Simulation summary

| crystal | space group | case | theory | result | observed |
|---|---|---|---|---|---|
| AlC2Ta3 | #194 | - | r²SCAN | proportion of the equilibrium crystal habit covered by {0001} faces 17.1 % | - |
| Al4Co5Si | #123 | (110)-oriented surface | RPBE | DFT (RPBE) adsorption energy for H* -0.484 eV; ΔE_CO* (RPBE) -1.88 eV; RPBE adsorption energy of H relative to that of CO 1.39 eV | - |
| L12 CrPt3 | Pm-3m | - | r²SCAN | volume per atom 14.8 A^3/atom | volume = 14.52 Å³/atom (diffraction) |
| full-Heusler Co2GaSc | - | - | r²SCAN | max. atomic moment 1.01 μ_B; saturation magnetization 0.00 T; Fermi-level spin polarization magnitude 0.00 %; energy of the lowest non-ferromagnetic order relative to the ferromagnetic state -23 meV per magnetic atom | saturation moment per atom = 0.125 μB (at 4.2 or 5 K) |
| INTh | #166 | - | r2SCAN+D4 | E_form -1.97 eV per atom | - |
| C2GaZr3 | #194 | (20-21)-oriented surface | r²SCAN | γ_surf 2.01 J m⁻² | - |
| Ag16B15InSe32 | #82 | - | r2SCANh | E_form -0.17 eV per atom | - |
| lanarkite (O5Pb2S) | - | - | HSE | calculated min. direct gap 4.49 eV; calculated SOC-corrected band gap 4.15 eV | - |